First-principles data

According to GGA-PBEsol, orthorhombic Mg2SnSiN4 in Aem2 has an atomic volume of 12.3 A^3/atom. At the GGA-PBEsol level, WC-type molybdenum mononitride shows a lowest optical phonon frequency at Γ (imaginary shown as negative) of 510.0 cm-1. At the PBE+U level, KGd2Cu3S5 in Cmcm shows a largest local spin magnetic moment μ_spin of 6.860 Bohr magnetons. According to Stillinger-Weber (force field), monoclinic Cd3Hg2S2Te3 in Cm has an atomic volume of 30.0 A^3/atom. At the optB88-vdW level, orthorhombic InGaNSb in Pmm2 shows an electronic DOS in a window of about ±0.2 eV centered on the Fermi energy of 0.280 states/eV per atom and an average v_F of 7.476 10⁵ m/s. At the GGA-PBEsol level, trigonal MnHgSeTe in P3m1 (remark: not the ground state) shows a ρ of 6.487 g/cc, an average distance from each atom to its closest neighbor of 2.578 Å, a length of lattice vector a of 4.385 Å, a cell length c of 7.103 Å and a mean bond length between the Mn site and its 4 nearest neighbours of 2.637 Å. According to PET-OMat-S (machine-learned potential), tetragonal KLiSnN2 in P-4m2 (remark: without LO-TO splitting) has a top zone-centre optical mode of 525 cm-1. At the GGA-PBEsol level, tetragonal BaCaNb2O6 in P4/mmm shows a length of lattice vector a of 4.029 Å, a cell length c of 8.047 Å, a ρ of 5.838 g/cc, an average distance from each atom to its closest neighbor of 2.166 Å, a distance from calcium to the closest atom in its first coordination shell of 2.790 Å and a longest Ca–neighbour distance in the first coordination sphere of 2.849 Å. According to MACE-MPA-0 (machine-learned potential), monoclinic Hf3PtSi4 in Pm has a formation energy from the elements of -0.62 eV per atom. At the PET-OMat-S (machine-learned potential) level, monoclinic Nb3WC2 in Cm (+1% axial strain in the [001] direction) shows an atomic volume of 13.9 A^3/atom. According to WC, β′-TaRu has an atomic volume of 15.6 A^3/atom. In experiments on it, the volume is 15.96 Å³/atom (diffraction). According to GGA-PBEsol, hexagonal LiHg3 in P63/mmc ((0001) biaxial strain, ε = +1.2%) has an atomic volume of 20.3 A^3/atom. According to PW91, tetragonal HgZn2Sn3P6 in P-4m2 has an atomic volume of 24.6 A^3/atom. According to GGA-PBE, tetragonal NaO (disodium peroxide) in P42/mmc (remark: doubtful: it includes the strain energy of another functional's geometry) has a formation energy from the elements of -0.64 eV per atom. When Na2O2 (P-62m) is measured, the formation enthalpy is -510.9 kJ/mol (298 K). According to HSE06@PBE, monoclinic ordered In0.5Al0.5N in Cm (-2.25% axial strain in the [010] direction) has a theoretical smallest direct gap of 2.315 eV. In the lab, In0.5Al0.5N (alloy, wurtzite, P63mc) shows an optical gap of 2.56 eV (film, sputtered on sapphire, degenerate n-type 10^20-10^21 cm-3, Burstein-Moss shifted). According to PET-MAD-S 1.6 (machine-learned potential), rhombohedral SrAl2ZrO6 in R32 (at 3 GPa) has an atomic volume of 10.1 A^3/atom. At the LAK level, rhombohedral Cd2GeSiO6 in R3 shows a theoretical smallest direct gap of 3.035 eV. At the WC level, orthorhombic ordered InP0.75As0.25 in Amm2 shows a formation energy from the elements of -0.21 eV per atom. According to optB88-vdW, 1T-hafnium(IV) selenide has a formation energy from the elements of -1.43 eV per atom. At the GFN1-xTB (tight binding) level, Si6C5Ge in P3m1 (at 4.5 GPa) shows an electronic DOS in a window of about ±0.4 eV centered on the Fermi energy of 0.182 states/eV per atom. At the RPBE+D3 level, tetragonal ordered K0.5Na0.5H in P4/mmm (under +3% shear between [110] and [001]) shows a lowest optical phonon frequency at Γ (imaginary shown as negative) of -141.7 cm-1. At the r²SCAN level, K2Cr8O17 in C2/m shows a magnetic moment of 0.59 μB/atom. According to WC, SrCaPCl in Pmmm (on the lattice of SrCaPBr) (remark: without LO-TO splitting) has a top zone-centre optical mode of 218 cm-1. At the GGA-PBE level, Ru4Ge3Sn in R3 shows an atomic volume of 15.6 A^3/atom.